At the DFT-r2SCAN level, skutterudite-type FeAs₃ shows a cell volume per atom of 17.9 A^3/atom.

At the DFT-r2SCAN level, HgBe7Te8 (C2) shows a formation energy of -0.41 eV per atom.

According to DFT-r2SCAN, MgCd₂MnTe₄ (#82) has a net magnetization of 0.00 μB per atom.

At the DFT-r2SCAN level, CdGa4O7 (C2/c) shows a formation energy of -1.94 eV per atom.

According to DFT-r2SCAN, In₂P₃N₇ (#15) has a computed band gap E_g of 1.53 eV.

According to r²SCAN+U, FeSb2O4 (P42/mbc) has a net magnetization of 0.00 μB per atom.

According to r²SCAN+rVV10, the (010) surface of TlSr2Cl5 (P21/c) has a VBM depth below vacuum of 7.15 eV.

According to DFT-r2SCAN, Hf₉C₄N₆ (#63) has a cell volume per atom of 12.1 A^3/atom.

According to DFT-r2SCAN, Li3Zn4NbSe4S4 (P-4) has a net magnetization of 0.00 μB per atom.

At the r²SCAN+rVV10 level, barium carbonate(112̄0) surface (#160) shows a surface energy σ of 0.64 J/m2.

According to G₀W₀@r²SCAN, lithium orthophosphate (#121) has a quasi-particle gap from single-shot GW of 9.83 eV. Measurements on Li3PO4 (Pnma) find an optical gap of 8.16 eV (single crystal, 293 K, optical absorption edge at K = 100 cm-1).

According to r²SCAN+rVV10, γ′-Cu₃Al has a computed band gap E_g of 0.00 eV.

At the DFT-r2SCAN level, Pb₂TiO₂F₄ (#41) shows a cell volume per atom of 13.4 A^3/atom.

At the DFT-r2SCAN level, AlNbO₃ (#187) shows a density ρ of 5.50 g cm⁻³, an energy above the convex hull of competing phases of 0 meV/atom and a cohesive energy per atom of 6.66 eV per atom.

At the r²SCAN+U level, Al₃VO₆ (#11) shows a formation energy of -3.15 eV per atom.

At the RPBE level, TmZrGa₄(001) surface (#119) shows a ΔE_ads of undissociated N₂ at the RPBE level of -0.29 eV.